formula	space group	case	theory	remark	calculated bandgap [eV]	lab value
AlBN2	P-3m1, No. 164	-	optB86b-vdW	-	2.00	-
rock-salt NaBr	Fm-3m	+1% uniaxial strain along [001]	GW (G₀W₀@PBE)	-	6.40	unstrained NaBr (Fm-3m): band gap = 7.4 eV
WSSe	P-6m2, No. 187	-	GW (G₀W₀@PBE)	doubtful	1.25	WSSe (P3m1): optical gap = 1.9 eV (film, 1 layer, 0 K, photoluminescence)
SnGe3O4	Pm	-	HSE03	-	1.43	-
La8N4S3Se3	Pm, No. 6	biaxial ε∥ = -1.5%, (001) plane	HSE06@PBE	-	1.84	-
TiSi2O6	C2, No. 5	biaxial ε∥ = -2.4%, (001) plane	PBE0	-	6.91	-
ZrIn2CaO6	R32, No. 155	-	HSE06@PBE	-	4.16	-
RuTi	Pm-3m, No. 221	lattice fixed to that of ZrRu	DFT-PBEsol	-	0.00	unstrained RuTi (B2, Pm-3m): band gap = 0 eV (a metal, no gap)
NbTa3N4O4	Cm, No. 8	biaxial ε∥ = -2%, (100) plane	HSE06@PBE	-	3.50	-
Cr2BiAgO8	I-4, No. 82	shear strain of +1.8% between the [100] and [001] directions	DFT-HSE06	-	2.26	-
Pt2Co3Si10	I4/mmm, No. 139	-	DFT-PBEsol	-	0.00	-
Zr2SnMg3O9	Cmmm, No. 65	at 12 GPa	optB88-vdW	-	1.55	-
Mn3W3B4	Amm2, No. 38	-	LAK	-	0.00	-
wurtzite gallium nitride	P63mc, No. 186	biaxial ε∥ = +2.4%, (11-20) plane	DFT-r2SCAN	-	1.87	unstrained GaN (wurtzite, P63mc): band gap = 3.42 eV (300 K)
GeSi2O6	C222, No. 21	at 9 GPa	DFT-HSE06	-	6.77	-
FeMn2Si	Fm-3m, No. 225	-	DFT-r2SCAN	not the ground state	0.00	-